First-principles data

1. monoclinic TiMoS4 (Pm, no. 6): r²SCAN+rVV10 (remark: doubtful: it includes the strain energy of another functional's geometry) E_form -1.15 eV/atom
2. HfZrSe4 (P-4m2): PET-OMAD-S (machine-learned potential) frequency of the lowest Γ-point optical mode (negative values denote imaginary frequencies) -49.08 1/cm
3. monoclinic Co8GeSi7 (Pm, no. 6): r²SCAN (remark: doubtful: it includes the strain energy of another functional's geometry) E_form -0.37 eV/atom
4. GeSe (Cmcm): HSE06@PBE calculated direct gap E_g,dir 1.118 eV; vs experiment: GeSe (Pnma): smallest direct gap 1.15 eV (single crystal, room-temperature absorption)
5. Hf3Zr2S10, atomically thin sheet, uniaxially strained by +0.5% along a shortest lattice vector: RPBE harmonic mean of the directional hole effective masses 0.265 m_e
6. rhombohedral CrTiCN (R3m, no. 160), -2% isotropic strain within the (0001) plane: SevenNet-l3i5 (machine-learned potential) strain energy E_s 12.06 meV atom⁻¹, mean biaxial stress (tension positive) -10.47 GPa
7. monoclinic InAlO3 (Cc, no. 9): HSE06@PBE calculated band-gap energy 3.80 eV
8. trigonal Ti2S3Se (P3m1, no. 156), -1.6% isotropic strain within the (0001) plane: PBE+D3(BJ) a-axis length 3.331 Å, c-axis lattice parameter 11.69 Å, density 4.005 g/cm³, mean NN distance 2.419 Å, minimum first-shell coordination distance d_min of S 2.380 Å, longest S bond length in the first coordination shell 2.408 Å
9. Mg2SnSe6S, atomically thin sheet: r²SCAN+D3(BJ) calculated band-gap energy 1.83 eV
10. monoclinic HfZrN2O (Cm, no. 8): GGA-PBEsol E_form -2.30 eV/atom
11. MnAl (Pm-3m), +4.5% shear strain between [110] and [001]: GGA-PBEsol mean NN distance 2.471 Å, minimum first-shell coordination distance d_min of Mn 2.471 Å, longest Mn bond length in the first coordination shell 2.578 Å
12. trigonal MgSnAs2 (P3m1, no. 156): SevenNet-l3i5 (machine-learned potential) C44 12.27 GPa, ν_H 0.354, polycrystalline longitudinal elastic wave velocity v_l 3.850 km/s, transverse acoustic velocity v_T in polycrystalline form 1.830 km/s, Debye temperature from elastic wave velocities 200.8 K
13. monoclinic TaW5Mo2 (Pm, no. 6), -1% isotropic strain within the (010) plane: GGA-PBEsol longest W bond length in the first coordination shell 2.759 Å, perpendicular strain ε_⊥ along the (010) normal 0.921 %
14. LiZr2NiIn (Cmmm): GGA-PBE bulk modulus K 76 GPa
15. alpha-zirconium: TPSS atomic volume 23.0 Å^3/atom; vs experiment: volume 23.28 Å³/atom (diffraction)
16. HYO2 (Pnma): HSE06@PBE calculated band-gap energy 6.59 eV